Calculated properties

We ran r²SCAN+rVV10 on rhombohedral RbLa2AgSe4 (space group R-3m) and found that its cell volume per atom is 29.5 Å³ per atom.

When orthorhombic RbMnF4 (space group Pbam) is calculated with r²SCAN+U, the cell volume per atom is 15.5 Å³ per atom. Experiment gives RbMnF4 (P21/c) a volume of 15.33 Å³/atom (293 K, diffraction).

We ran r2SCAN meta-GGA on BaCa3B16O28 (space group Pm) and found that its cell volume per atom is 8.3 Å³ per atom.

We ran r²SCAN+rVV10 on orthorhombic CsLiMgI4 (space group I222) and found that its cell volume per atom is 43.2 Å³ per atom.

When orthorhombic LuBC (space group Cmcm) is calculated with r2SCAN meta-GGA, the cell volume per atom is 11.9 Å³ per atom.

We ran r2SCAN meta-GGA on monoclinic CaRe2O6 (space group P2_1/c) and found that its cell volume per atom is 11.9 Å³ per atom.

We ran r2SCAN meta-GGA on Be9AlC5 (space group R-3m) and found that its cell volume per atom is 7.4 Å³ per atom.

We ran r2SCAN meta-GGA on tetragonal ThFe2Zn2 (space group I4/mmm) and found that its cell volume per atom is 17.5 Å³ per atom.

When monoclinic Ba2LaMoO6 (space group C2/m) is calculated with r²SCAN+U, the cell volume per atom is 16.0 Å³ per atom.

We ran r2SCAN meta-GGA on tetragonal W5CrP2 (space group P-4m2) and found that its cell volume per atom is 14.2 Å³ per atom.

When Cs2AgTcBr6 (space group Fm-3m) is calculated with r2SCAN meta-GGA, the cell volume per atom is 31.6 Å³ per atom.

When tetragonal caesium silver indium bromide (space group P4/mmm) is calculated with HSEsol, the cell volume per atom is 33.2 Å³ per atom.

We ran r2SCAN meta-GGA on rhombohedral Li5Ca2Pu3N7 (space group R3m) and found that its cell volume per atom is 12.5 Å³ per atom.

We ran r²SCAN+rVV10 on Fe3(OH)Cl5 (space group Cm) and found that its cell volume per atom is 18.0 Å³ per atom.

We ran GGA-PBE on trigonal W3B16 (space group P3m1) and found that its cell volume per atom is 8.0 Å³ per atom.

We ran r2SCAN meta-GGA on tetragonal Sm2MoSiO8 (space group I-4m2) and found that its cell volume per atom is 14.0 Å³ per atom.

We ran r2SCAN meta-GGA on monoclinic Pb2NiIrO6 (space group C2/m) and found that its cell volume per atom is 12.3 Å³ per atom.

When trigonal Co2Si3 (space group P-3m1) is calculated with r2SCAN meta-GGA, the cell volume per atom is 11.6 Å³ per atom.

When Ba2Sn (space group Pnma) is calculated with GGA-PBE, the cell volume per atom is 44.6 Å³ per atom.

When orthorhombic thallium magnesium trichloride (space group Cmcm) is calculated with r²SCAN+rVV10, the cell volume per atom is 24.0 Å³ per atom.

We ran r2SCAN meta-GGA on hexagonal BaRh3In2 (space group P6mm) (ISPIN = 1) and found that its cell volume per atom is 21.1 Å³ per atom.

When tetragonal SrCdBi2 (space group I4/mmm) is calculated with r²SCAN+rVV10, the cell volume per atom is 30.9 Å³ per atom.

We ran r2SCAN meta-GGA on orthorhombic CsWSbO6 (space group Imma) and found that its cell volume per atom is 15.2 Å³ per atom.

We ran r2SCAN meta-GGA on Cs3ScSb2 (space group Ibam) and found that its cell volume per atom is 48.3 Å³ per atom.

We ran r2SCAN meta-GGA on tetragonal BaCo4Ge4 (space group I4/m) (ISPIN = 1) and found that its cell volume per atom is 16.1 Å³ per atom.

We ran r²SCAN+rVV10 on Li2HgSnSe4 (space group I-42m) and found that its cell volume per atom is 25.7 Å³ per atom.

We ran r2SCAN meta-GGA on orthorhombic Gd3FeO6 (space group Cmc2_1) and found that its cell volume per atom is 13.9 Å³ per atom.

We ran r²SCAN+rVV10 on SrBiO2Cl (space group Cmcm) and found that its cell volume per atom is 19.6 Å³ per atom.

When orthorhombic CrPuO3 (space group Pnma) is calculated with r²SCAN+U, the cell volume per atom is 11.5 Å³ per atom.

When rhombohedral Cd(NH3)I2 (space group R3m) is calculated with optB86b-vdW, the cell volume per atom is 24.4 Å³ per atom.

We ran HSE06+D3 on NaCuBe2As2 (space group R-3m) and found that its cell volume per atom is 15.1 Å³ per atom.

We ran r2SCAN meta-GGA on tetragonal CsKCrI4 (space group P-4n2) and found that its cell volume per atom is 49.4 Å³ per atom.